Simulation summary

Task: estimate the PBEsol result for neutral sodium on the magnesium site in KNaMg2P2 [P4mm] (cell size N_atoms = 24).
Answer: calculated largest gap near E_F 1.332 eV and calculated electronic gap between occupied and empty levels 0.000 eV

Task: estimate the DD-RSH-CAM result for molybdenum replacing vanadium in Mg3VO4 [Pm-3m] (1-in-4 replacement) (remark: doubtful).
Answer: calculated largest gap near E_F 1.543 eV

Q: What does r²SCAN give for silicon replacing oxygen in rhombohedral In2O3 (1-in-18 replacement)?
A: The calculated largest gap near E_F is 0.600 eV and the calculated electronic gap between occupied and empty levels is 0.600 eV.
When undoped In2O3 (corundum (α), R-3c) is measured, the optical gap is 3.7 eV.

Task: estimate the HSE06 result for a neutral Rb vacancy (site 3 of 3) in FrRb3Se2 [P-4m2] (24-atom cell).
Answer: calculated largest gap near E_F 2.039 eV, net spin magnetic moment per cell 1 μB and largest on-site spin moment 0.188 μB

Task: estimate the HSE06 result for neutral arsenic on the phosphorus site in In2AlPAs2 [I-4m2] (cell size N_atoms = 30).
Answer: calculated largest gap near E_F 1.394 eV and calculated electronic gap between occupied and empty levels 1.394 eV

Task: estimate the HSE06+D3(BJ) result for W2VReS8 [Pmm2].
Answer: calculated largest gap near E_F 0.991 eV and calculated electronic gap between occupied and empty levels 0.991 eV

Q: What does HSE06 give for Na substituting for K in CsKZnSn [Amm2] (1 in 8)?
A: The calculated largest gap near E_F is 0.721 eV and the calculated electronic gap between occupied and empty levels is 0.721 eV.

Task: estimate the HSE06+D3(BJ) result for a neutral hafnium-site vacancy in HfSn2S6 [P-3m1] (cell size N_atoms = 36) (remark: doubtful: the moment doesn't fit the electron count, so bands are partly filled on this k-mesh).
Answer: calculated largest gap near E_F 0.420 eV, calculated electronic gap between occupied and empty levels 0.000 eV, net spin magnetic moment per cell 2.994 μB and largest on-site spin moment 0.333 μB

Q: What does HSE06 give for Al substituting for B in CuBS2 [I-42d] (1 in 10)?
A: The calculated largest gap near E_F is 2.840 eV and the calculated electronic gap between occupied and empty levels is 2.840 eV.
Experimentally, undoped CuBS2 (I-42d) has a band gap of 3.61 eV (powder, UV-Vis diffuse reflectance).

Q: What does DD-r2SCANH give for cubic ZnO2?
A: The calculated largest gap near E_F is 5.609 eV and the calculated electronic gap between occupied and empty levels is 5.609 eV.
Experimentally, ZnO2 (Pa-3) has a band gap of 4.6 eV (nanostructure, optical absorption).

Task: estimate the r2SCAN+rVV10 result for Ge substituting for Al (site 2 of 3) in InGaAl3N5 [Cm] (1 in 9).
Answer: calculated largest gap near E_F 2.002 eV and calculated electronic gap between occupied and empty levels 0.000 eV

Task: estimate the LDA result for rubidium replacing barium in BaAl2Te4 [P4/nbm] (1-in-4 replacement).
Answer: calculated largest gap near E_F 1.701 eV and calculated electronic gap between occupied and empty levels 0.000 eV

Q: What does r2SCAN+D3(BJ)-ATM give for a neutral oxygen-site vacancy (site 3 of 3) in KH3Cu2P2O8F2 [C2/m] (cell size N_atoms = 36)?
A: The calculated largest gap near E_F is 2.542 eV and the calculated electronic gap between occupied and empty levels is 0.761 eV.

Q: What does HSE06+D3(BJ) give for bromine replacing iodine (next to 2 Cd) in CdZnI4 [P-4m2] (1-in-16 replacement)?
A: The calculated largest gap near E_F is 3.245 eV and the calculated electronic gap between occupied and empty levels is 3.245 eV.

Task: estimate the HSE06 result for YAgZrS4 [Imma].
Answer: calculated largest gap near E_F 1.468 eV and calculated electronic gap between occupied and empty levels 1.468 eV

Task: estimate the r²SCAN result for Ga2Al4P3As3 [Pmm2].
Answer: calculated largest gap near E_F 1.667 eV and calculated electronic gap between occupied and empty levels 1.667 eV

Q: What does BLYP give for Ba3NiO4 [R-3c] (remark: doubtful)?
A: The calculated largest gap near E_F is 1.139 eV.

Q: What does HSE06 give for a neutral arsenic-site vacancy (site 3 of 3) in Al7P2As5 [Imm2] (cell size N_atoms = 28)?
A: The calculated largest gap near E_F is 0.847 eV, the calculated electronic gap between occupied and empty levels is 0.304 eV, the net spin magnetic moment per cell is 1 μB and the largest on-site spin moment is 0.095 μB.

Q: What does HSEsol give for triclinic La2W2O9?
A: The calculated largest gap near E_F is 4.428 eV and the calculated electronic gap between occupied and empty levels is 4.428 eV.

Q: What does optB86b-vdW give for a neutral H interstitial in CsRb2BiF6 [R3] (40-atom cell)?
A: The calculated largest gap near E_F is 3.182 eV and the calculated electronic gap between occupied and empty levels is 0.000 eV.

Q: What does r2SCAN+D3(BJ) give for HfTiSnS6 [R3]?
A: The calculated largest gap near E_F is 0.607 eV and the calculated electronic gap between occupied and empty levels is 0.607 eV.

Q: What does HSE06 give for Na2AgCl3 [C2/m]?
A: The calculated largest gap near E_F is 4.002 eV and the calculated electronic gap between occupied and empty levels is 4.002 eV.

Q: What does r2SCAN+rVV10 give for scandium replacing magnesium in MgPt3O6 [Cmmm] (1-in-4 replacement)?
A: The calculated largest gap near E_F is 0.364 eV and the calculated electronic gap between occupied and empty levels is 0.000 eV.

Task: estimate the HSE06 result for HfTiGe2O8 [Pm].
Answer: calculated largest gap near E_F 3.613 eV and calculated electronic gap between occupied and empty levels 3.613 eV